## In2SeS (Cm)
SCAN results
harmonic mean of the directional hole effective masses: 0.370 m0

## rock-salt KBr (Fm-3m), +1.5% uniaxial strain along [111]
DFT-HSE06 results
calculated band gap Eg: 5.51 eV
experimental value: unstrained KBr (Fm-3m): band gap 7.4 eV